DFT results

## Ba2P (I41/amd)
GAM results
density of states within about 0.2 eV of the Fermi energy: 0.753 states/eV per atom
GH: 9.92 GPa
Hill-averaged Young's modulus: 24.95 GPa
C11: 44.35 GPa
C12: 9.50 GPa
C13: 9.98 GPa

## monoclinic CdMgO₂ (C2/c)
DFT (r2SCAN) results
remark: without LO-TO splitting
highest phonon wavenumber at q = 0 (without LO–TO splitting): 566 1/cm

## monoclinic CN₂Ta₂V₄ (C2), same cell size and shape as Ta₂Nb₄CN₂
DFT (PBEsol) results
λep: 0.490
average distance an electron travels between collisions at 300 K: 2.627 nm

## tetragonal LiO (P4₂/mmc)
DFT (r2SCAN) results
volume: 10.3 Å3/atom
measured: LiO (P63/mmc): volume 8.37 Å³/atom (diffraction)

## trigonal HfSe₃TeZr (P3m1)
rVV10 results
calculated VBM–CBM gap: 0.00 eV

## tetragonal Ga₂LaPdSi (I4mm)
r2SCAN+SOC results
volume: 19.4 Å3/atom

## NiAs-type NbS (P63/mmc), -1.5% biaxial strain in the (10-10) plane
DFT (r2SCAN) results
volume: 15.4 Å3/atom
measured: unstrained NbS (P63/mmc): volume 15.42 Å³/atom (diffraction)

## LiAgS (F-43m)
DFT (r2SCAN) results
ΔEf: -0.80 eV/atom

## trigonal Cd₄Se₅TeZn₂ (P3m1), under 2 GPa pressure
PET-OMat-S (machine-learned potential) results
remark: without LO-TO splitting
highest phonon wavenumber at q = 0 (without LO–TO splitting): 217 1/cm

## BeHg4Se5 (I-4), -2% biaxial strain in the (001) plane
vdW-DF2 results
remark: without LO-TO splitting
highest phonon wavenumber at q = 0 (without LO–TO splitting): 377 1/cm

## cubic HgMg₃Te₄ (P-43m)
hybrid DFT (HSE06) results
calculated VBM–CBM gap: 1.96 eV

## CaSc2Ni3 (P4/mmm)
hybrid DFT (HSE06) results
density of states within about 0.2 eV of the Fermi energy: 0.542 states/eV per atom